hexagonal P4O10 / PET-MAD (a learned potential that was trained on r2SCAN), at its own relaxed structure and not DFT's / volume: 15.2 Å³/atom; vs expt.: volume 14.59 Å³/atom (diffraction)
BaCuTeF in P4/nmm, No. 129 / BLYP / lattice constant a: 4.529 Å / lattice constant c: 9.776 Å; vs expt.: a = 4.43, c = 9.371 Å (cell quoted from ICSD entry 245624)
hexagonal close-packed Re / DFT (PBEsol) / bulk modulus: 394 GPa; vs expt.: bulk modulus 372 GPa (300 K)
SbSBr in Pnma, No. 62 / HSE06, corrected for spin-orbit coupling / calculated band gap: 2.32 eV; vs expt.: band gap 2.22 eV
L12 LuPt3 / PBE0 / lattice constant a: 4.049 Å; vs expt.: a = 4.027 Å (diffraction)
HoAu2 in I4/mmm, No. 139 / MS2 / energy of formation: -0.86 eV/atom
BaY2ZnO5 in Pnma / DFT-LDA / electronic permittivity: 4.61
hcp Co / revPBE / isotropic shear modulus: 98.1 GPa / isotropic Young's modulus: 253 GPa / isotropic Poisson's ratio: 0.289 / elastic constant C11: 338 GPa / elastic constant C12: 160 GPa / elastic constant C13: 105 GPa; vs expt.: shear modulus 77 GPa (polycrystal, 298 K), Young's modulus 206.84 GPa (tension), Poisson's ratio 0.32 (α (hexagonal)), C11 307.1 GPa (hcp, single crystal, 298 K, adiabatic), C12 159 GPa (ε, hcp, single crystal), C13 102.7 GPa (hcp, single crystal, 298 K)
EuCdGeS4 in Ama2, No. 40 / r2SCAN+D3 / spin moment of Eu: 6.83 μB
cotunnite-type SnCl2 in Pnma / vdW-DF2 / lattice constant a: 8.103 Å / lattice constant b: 4.526 Å / lattice constant c: 9.586 Å; vs expt.: a = 7.793, b = 4.43, c = 9.207 Å (diffraction, on the paper's own axes)
magnesiochromite (MgCr2O4) / DFT (PBE) / lattice constant a: 8.387 Å; vs expt.: a = 8.333 Å (picrochromite, spinel, 299 K, X-ray diffraction)
hcp Mg in P63/mmc, No. 194 / vdW-DF2 / isotropic shear modulus: 14.8 GPa / isotropic Young's modulus: 38.5 GPa / isotropic Poisson's ratio: 0.301 / elastic constant C11: 53.7 GPa / elastic constant C12: 25.1 GPa / elastic constant C13: 19.7 GPa; vs expt.: shear modulus 17.2 GPa (hcp), Young's modulus 44.1 GPa (298 K), Poisson's ratio 0.291 (293 K, isotropic aggregate), C11 59.7 GPa (hcp, single crystal, 298 K), C12 25.7 GPa (single crystal), C13 22 GPa (hexagonal, single crystal)